Simulation summary

rhombohedral S2 Te1 Y4 (R-3m, rhombohedral); r2SCAN+D4 (remark: the magnetic order is undecided); largest atomic moment: 0.04 μB; magnetisation: 0.01 T; size of the spin polarisation at Fermi level: 50 %; lead of parallel spins over the best other order: 3 meV per magnetic atom
Y3O (R-3c); r2SCAN; largest atomic moment: 0.15 μB; magnetisation: 0.00 T; size of the spin polarisation at Fermi level: 0.00 %; lead of parallel spins over the best other order: -7 meV per magnetic atom
triclinic Ba2 Co1 F20 Zr3 (P1, triclinic); PBE0 (remark: the magnetic order is undecided); largest atomic moment: 3.38 μB; magnetisation: 0.15 T; lead of parallel spins over the best other order: 0.0 meV per magnetic atom
tetragonal Cr2 O6 Te1 (P42/mnm, tetragonal); HSE06; largest atomic moment: 2.42 μB; magnetisation: 0.00 T; lead of parallel spins over the best other order: -24 meV per magnetic atom [measured: ordered moment 2.45 μB (for Cr, 4.2 K)]
triclinic O48 Ru11 Tc1 (P1, triclinic); r2SCAN+rVV10 (remark: the magnetic order is undecided); largest atomic moment: 0.69 μB; magnetisation: 0.01 T; lead of parallel spins over the best other order: 0.0 meV per magnetic atom
tetragonal Ba24 O40 Si7 V1 (I-4m2, tetragonal); r2SCAN0 (remark: the magnetic order is undecided); largest atomic moment: 0.72 μB; magnetisation: 0.01 T
cubic B1 Co6 Sn2 (Fm-3m, cubic); r2SCAN; largest atomic moment: 1.03 μB; magnetisation: 0.00 T; size of the spin polarisation at Fermi level: 0.00 %; lead of parallel spins over the best other order: -12 meV per magnetic atom
rhombohedral O13 Ti8 (R-3, rhombohedral); r2SCAN+U; largest atomic moment: 0.63 μB; magnetisation: 0.00 T; lead of parallel spins over the best other order: -7 meV per magnetic atom
orthorhombic C4 Co1 Sc3 (Immm, orthorhombic); r2SCAN; largest atomic moment: 0.59 μB; magnetisation: 0.00 T; size of the spin polarisation at Fermi level: 0.00 %; lead of parallel spins over the best other order: -6 meV per magnetic atom
tetragonal Sc5 Se4 (I4/m, tetragonal); r2SCAN (remark: the magnetic order is undecided); largest atomic moment: 0.26 μB; magnetisation: 0.00 T; size of the spin polarisation at Fermi level: 0.00 %; lead of parallel spins over the best other order: -2 meV per magnetic atom
monoclinic Pt5 Rh2 (C2/m, monoclinic); r2SCAN; largest atomic moment: 1.04 μB; magnetisation: 0.45 T; size of the spin polarisation at Fermi level: 4 %; lead of parallel spins over the best other order: 27 meV per magnetic atom
BaGd2O4 (Pnma); HSE06; largest atomic moment: 6.87 μB; magnetisation: 0.00 T; lead of parallel spins over the best other order: -2 meV per magnetic atom
Y2Cu2O5 (Pna21); r2SCAN+U (remark: the magnetic order is undecided); largest atomic moment: 0.67 μB; magnetisation: 0.00 T; lead of parallel spins over the best other order: 0.0 meV per magnetic atom
tetragonal Cu16 Ni47 Sn1 (I4/mmm, tetragonal); r2SCAN; largest atomic moment: 0.63 μB; magnetisation: 0.43 T; size of the spin polarisation at Fermi level: 55 %; lead of parallel spins over the best other order: 26 meV per magnetic atom
rhombohedral Ba1 La1 Mg1 O6 Ru1 (R3, rhombohedral); r2SCAN; largest atomic moment: 1.53 μB; magnetisation: 0.00 T; lead of parallel spins over the best other order: -32 meV per magnetic atom
cubic Nb1 Ti2 Zn1 (Fm-3m, cubic); r2SCAN (remark: the magnetic order is undecided); largest atomic moment: 0.32 μB; magnetisation: 0.00 T; size of the spin polarisation at Fermi level: 0.00 %; lead of parallel spins over the best other order: -1 meV per magnetic atom
rhombohedral F6 Ga1 Gd1 (R-3, rhombohedral); r2SCAN (remark: the magnetic order is undecided); largest atomic moment: 6.85 μB; magnetisation: 0.67 T; lead of parallel spins over the best other order: 0.0 meV per magnetic atom
Ni3Se8 (R-3); r2SCAN (remark: the magnetic order is undecided); largest atomic moment: 1.01 μB; magnetisation: 0.05 T; size of the spin polarisation at Fermi level: 40 %; lead of parallel spins over the best other order: -45 meV per magnetic atom
trigonal Mn1 O6 Sb2 (P321, trigonal); r2SCAN+U (remark: the magnetic order is undecided); largest atomic moment: 4.23 μB; magnetisation: 0.18 T; lead of parallel spins over the best other order: -4 meV per magnetic atom [measured: ordered moment 4.6 μB (trigonal chiral P321, for Mn, 2.6 K, neutron powder diffraction), saturation moment per atom 0.5444 μB (trigonal chiral layered, powder, in a saturating field, 2.4 K, pulsed-field magnetisation)]
Li4Ni3Ti3O7(TeO6)(TeO3) (Cm); r2SCAN+U; largest atomic moment: 1.67 μB; magnetisation: 0.00 T; lead of parallel spins over the best other order: -4 meV per magnetic atom
monoclinic Se5 V1 (C2/m, monoclinic); r2SCAN+rVV10; largest atomic moment: 1.03 μB; magnetisation: 0.00 T; lead of parallel spins over the best other order: -54 meV per magnetic atom
6H-LiBa3Ir2O9; r2SCAN (remark: the magnetic order is undecided); largest atomic moment: 0.81 μB; magnetisation: 0.00 T
orthorhombic Bi1 Ca1 Cr1 O5 (Pbca, orthorhombic); r2SCAN (remark: the magnetic order is undecided); largest atomic moment: 0.75 μB; magnetisation: 0.10 T; lead of parallel spins over the best other order: 1 meV per magnetic atom
orthorhombic Al1 Gd1 Y1 (Pnma, orthorhombic); r2SCAN (remark: the magnetic order is undecided); largest atomic moment: 7.45 μB; magnetisation: 1.15 T; size of the spin polarisation at Fermi level: 58 %; lead of parallel spins over the best other order: 2 meV per magnetic atom
monoclinic Ag8 Al7 Au1 Cd16 O32 (C2, monoclinic); r2SCAN; largest atomic moment: 0.29 μB; magnetisation: 0.00 T
tetragonal Co3 Mn4 (I4/mmm, tetragonal); r2SCAN; largest atomic moment: 3.28 μB; magnetisation: 0.00 T; size of the spin polarisation at Fermi level: 0.00 %; lead of parallel spins over the best other order: -80 meV per magnetic atom
monoclinic Fe1 Ge2 O7 Y1 (C2/m, monoclinic); r2SCAN+U; largest atomic moment: 4.01 μB; magnetisation: 0.00 T; lead of parallel spins over the best other order: -18 meV per magnetic atom
triclinic Cd15 Hg8 S8 Se16 Tc1 (P1, triclinic); r2SCAN+rVV10; largest atomic moment: 3.15 μB; magnetisation: 0.00 T; lead of parallel spins over the best other order: -7 meV per magnetic atom
rhombohedral Ag1 Ni8 O16 Zn7 (R-3m, rhombohedral); HSE06 (remark: the magnetic order is undecided); largest atomic moment: 1.71 μB; magnetisation: 0.11 T; lead of parallel spins over the best other order: -3 meV per magnetic atom
monoclinic Li3 O4 Ru1 (P2/c, monoclinic); r2SCAN; largest atomic moment: 1.44 μB; magnetisation: 0.00 T; lead of parallel spins over the best other order: -28 meV per magnetic atom
tetragonal Fe1 Ni4 S4 (P4mm, tetragonal); r2SCAN; largest atomic moment: 3.02 μB; magnetisation: 0.00 T; size of the spin polarisation at Fermi level: 0.00 %; lead of parallel spins over the best other order: -11 meV per magnetic atom
triclinic Bi17 Ni1 O36 Y6 (P1, triclinic); r2SCAN (remark: the magnetic order is undecided); largest atomic moment: 1.82 μB; magnetisation: 0.03 T; lead of parallel spins over the best other order: 0.0 meV per magnetic atom